Calculated properties

With DFT-r2SCAN, we obtain for rhombohedral CuScSe₂ in R3m a magnetic moment per atom of 0.00 μB/atom.
With DFT-r2SCAN, we obtain for cubic WMo₃ in Pm3̄n a magnetic moment per atom of 0.00 μB/atom.
Calculations on orthorhombic Ti₄GaC₂ in Cmcm with r2SCAN+rVV10 yield a magnetic moment per atom of 0.00 μB/atom.
Calculations on skutterudite Sn₃Ir₂Te₃ with r2SCAN+rVV10 yield a magnetic moment per atom of 0.00 μB/atom.
Calculations on monoclinic Li₂SnSiS₄ in Cm with r2SCANh yield a magnetic moment per atom of 0.00 μB/atom.
With DFT-r2SCAN, we obtain for tetragonal Li₄ThGe₂ in P4₂/mnm a magnetic moment per atom of 0.00 μB/atom.
With DFT-HSE06, we obtain for columbite-type CaNb₂O₆ a magnetic moment per atom of 0.00 μB/atom.
With DFT-HSE06, we obtain for tetragonal LiCu₂TaSe₄ in P4̄2m a magnetic moment per atom of 0.00 μB/atom.
With HSE06+D3, we obtain for InGaS3 in Cmc21 a magnetic moment per atom of 0.00 μB/atom.
Calculations on monoclinic KGdW₂O₈ with r2SCAN+U (remark: the magnetic order is undecided) yield a magnetic moment per atom of 0.00 μB/atom.
With r2SCAN+rVV10, we obtain for CdZnSe2 in P-4m2 a magnetic moment per atom of 0.00 μB/atom.
With DFT-r2SCAN, we obtain for BiPdSe in P213 a magnetic moment per atom of 0.00 μB/atom.
With DFT-r2SCAN, we obtain for tetragonal TbCoSi₃ in I4mm (remark: 4f moments left out) a magnetic moment per atom of 0.00 μB/atom.
Calculations on cubic pyrochlore Sc₂Ge₂O₇ with PBE0 yield a magnetic moment per atom of 0.00 μB/atom.
Calculations on OsB in P-6m2 with DFT-r2SCAN yield a magnetic moment per atom of 0.00 μB/atom.
Calculations on orthorhombic Cs₂S₂ in Immm with DFT-r2SCAN yield a magnetic moment per atom of 0.00 μB/atom.
With r2SCAN+rVV10, we obtain for Sr2GaGeP in Cmc21 a magnetic moment per atom of 0.00 μB/atom.
With r2SCAN+rVV10, we obtain for tetragonal BaPd₂As₂ in I4/mmm a magnetic moment per atom of 0.00 μB/atom.
With DFT-r2SCAN, we obtain for BaPtSi in P213 a magnetic moment per atom of 0.00 μB/atom.
In the lab, MnFeB2 (alloy, Pnma) shows a saturation moment per atom of 0.6816 μB (magnetometry). Calculations on orthorhombic MnFeB₂ in Amm2 with DFT-r2SCAN yield a magnetic moment per atom of 1.11 μB/atom.
With DFT-PBEsol, we obtain for trigonal Mg₂CdO₃ in P3̄m1 a magnetic moment per atom of 0.00 μB/atom.
Calculations on orthorhombic MgCd₂S₃ in Cmc2₁ with r2SCANh yield a magnetic moment per atom of 0.00 μB/atom.
Calculations on ilmenite-type ZnGeO₃ in R3̄ with DFT-PBEsol yield a magnetic moment per atom of 0.00 μB/atom.
Calculations on ThAsSe in P4/nmm with DFT-r2SCAN yield a magnetic moment per atom of 0.00 μB/atom.